DFT results

TiMoSi in P3m1 by r2SCAN (remark: without LO-TO splitting) => highest-frequency Γ mode without LO–TO splitting 430 cm-1
Zr2NbCN2 in I4mm by r2SCAN => formation energy per atom -1.42 eV/atom
rock-salt rubidium iodide by LDA => calculated minimum direct energy gap 3.743 eV; vs observed: band gap 6.1 eV (rocksalt)
GaAlP2 in P-4m2, No. 115, +1% biaxial strain in the (001) plane by PBEsol => lattice parameter a 3.895 Å, c-axis lattice parameter 5.393 Å, ρ 3.219 g/cc, average nearest-neighbour interatomic distance 2.369 Å, minimum distance from Ga to its nearest neighbors 2.369 Å, first-shell Ga bond distance (max.) 2.369 Å